At the r2SCAN level, KAg3Se2 [C2/m, No. 12] (+3% biaxial strain in the (010) plane) shows a calculated minimum direct band gap of 0.245 eV.

At the PBE level, NiZnSn2 [P-3m1, No. 164] (-2% biaxial strain in the (0001) plane) (remark: doubtful) shows an E(ε) − E(0) of 7.941 meV per atom.

According to PBEsol, SnGe2Si3N8 [Pm] (-3% uniaxial strain along [100]) has an E(ε) − E(0) of 6.267 meV per atom and a uniaxial normal stress (compression negative) of -5.303 GPa.

According to HSE06@PBE, SiO2 [P6222, No. 180] (-2% biaxial strain in the (0001) plane) has a calculated Eg of 7.45 eV. As measured, unstrained SiO2 (quartz, P3121) has a band gap of 9.0 eV (approximate).

At the LDA level, SrGa2TiO6 [R32, No. 155] (on the lattice of SrAl2TiO6) (remark: doubtful) shows a hole effective mass mh* harmonically averaged over directions of 1.925 mₑ.

At the HSE06 level, LiMnF3 [R-3, No. 148] (remark: not the ground state) shows a maximum site-projected spin moment of 4.630 μB.

At the PBE level, FeNiO2 [C2/m, No. 12] (+2% biaxial strain in the (100) plane) shows a calculated Eg of 0.00 eV.

At the PET-MAD-S 1.6 (machine-learned potential) level, ordered Cd0.5Zn0.5O [P3m1, No. 156] (+1.5% biaxial strain in the (0001) plane) shows an E(ε) − E(0) of 2.535 meV per atom and a mean in-plane stress (negative in compression) of 1.961 GPa.

At the HSE06@PBE level, ordered In1.5Al0.5O3 [R3, No. 146] (-1.6% biaxial strain in the (0001) plane) shows a calculated minimum direct band gap of 3.748 eV.

According to GW (G0W0 from PBE), β-GaN has a calculated Eg of 2.74 eV. When it is measured, the band gap is 3.3 eV (zincblende, 0 K).

According to LDA (VWN), IrRuCo2 [P4/mmm, No. 123] has a near-Fermi-level density of states (DOS, window half-width ≈ 0.2 eV) of 1.372 states/eV per atom, an average Fermi velocity of 3.767 10⁵ m/s, a degree of spin polarisation around EF of 0.69 % and a maximum site-projected spin moment of 0.780 μB.

According to PBEsol, spinel ZnCr2Se4 has a maximum site-projected spin moment of 2.917 μB. Experimentally, ZnCr2Se4 (Fd-3m) has an ordered moment of 3 μB (for Cr, 4.2 K).

At the PBE level, Hf2CSi [R-3m, No. 166] shows an average volume per atom of 15.6 Å³ per atom.

According to PET-MAD-S 1.6 (machine-learned potential), Au5Bi [R32, No. 155] (-0.8% uniaxial strain along [1-100]) (remark: doubtful: it relaxed to a cell whose proportions differ from the given one's by over 8%) has an E(ε) − E(0) of 0.082 meV per atom and a uniaxial normal stress (compression negative) of -0.236 GPa.

At the PBEsol level, Ir5Ni3Ge4 [Pmm2, No. 25] shows an average volume per atom of 13.4 Å³ per atom.

According to PBE, AgCo [P-6m2, No. 187] has a total magnetic moment per atom of 0.87 μB per atom.

According to PBEsol, α-Si3N4 [P31c] (-1.5% biaxial strain in the (11-20) plane, other dimensions held) has an electron band mass of 0.66 mₑ. In experiments on Si3N4 (amorphous), the electron mass is 0.5 m_e (film, approximate value).

At the PBE level, AuBr [I41/amd, No. 141] shows an a-axis lattice constant of 7.471 Å, a length of lattice vector c of 9.353 Å, a density ρ of 7.046 g/cm^3, a ⟨dNN⟩ of 2.458 Å, a distance from bromine to the closest atom in its first coordination shell of 2.458 Å and a longest Br–X distance (X = first-shell neighbor) of 2.458 Å. Measurements on it find a = 6.94, c = 9.252 Å (diffraction). Measurements on AuBr (phase not stated) find a density of 7.9 g/cm³.

According to SevenNet-l3i5 (machine-learned potential), ScBiAl2O6 [R3, No. 146] has an average volume per atom of 10.7 Å³ per atom.

According to LDA, ordered W0.5Mo0.5SSe [P3m1, No. 156] (+1.5% biaxial strain in the (0001) plane) has a calculated minimum direct band gap of 1.305 eV. As measured, W0.5Mo0.5SSe (alloy, P63/mmc) has an optical gap of 1.74 eV (nanostructure, UV-Vis absorbance).

At the PBEsol level, L12 PtFe3 [Pm-3m, No. 221] shows a density ρ of 12.21 g/cm^3, a ⟨dNN⟩ of 2.593 Å, an a-axis lattice constant of 3.667 Å and a ⟨d⟩ from the Fe site to its 12 NNs of 2.593 Å. In experiments on it, a = 3.75 Å (L1_2).

According to r2SCAN, ordered Sn0.75Ge0.25Te0.75Se0.25 [R3m, No. 160] (-2% biaxial strain in the (0001) plane) has an average volume per atom of 31.2 Å³ per atom.

At the PET-MAD-S 1.6 (machine-learned potential) level, CsAgF2 [R-3m, No. 166] shows a compression modulus of 45 GPa.

According to PBEsol, GaAl3As4 [Cc] has a formation energy of -0.40 eV atom⁻¹.